crystal, space group, case, measured, functional, volume [Å³/atom]
rutile (TiO₂), -, -, volume 10.40 Å³/atom (diffraction), PBEsol, 10.4
Zr₂NiPtGe₂, P4̄m2, "m/n superlattice, m = 1, n = 1", -, PET-OMat-S (machine-learned potential), 18.5
TiPtSe2Te2, P3m1, 1 + 1 superlattice, -, PBEsol, 23.1
α-NiS, -, -, "volume 13.71 Å³/atom (300 K, diffraction)", PBE, 13.4
TaWMo₂P₄, Pmm2, -, -, PBE, 14.9
ScTaAlAs, Pm, -, -, PET-MAD-S 1.6 (machine-learned potential), 17.5
Be₂Fe₂CoNiSi₂, P4̄m2, "m/n superlattice, m = 1, n = 1", -, SevenNet-0 (machine-learned potential), 9.8
In₃GaAs₄, R3m, -, -, PBEsol, 26.8
2H-WSSe, P63mc, -, -, LDA, 18.3
In₆AsPSb₄, P3m1, "m/n superlattice, m = 1, n = 1", -, PBEsol, 32.0
MoSeS, Pm, "m/n superlattice, m = 1, n = 1", -, MACE-MPA-0+D3(BJ) (machine-learned potential), 18.8
AlInGaP₂As, Pmm2, "m/n superlattice, m = 2, n = 2", -, PBE, 23.5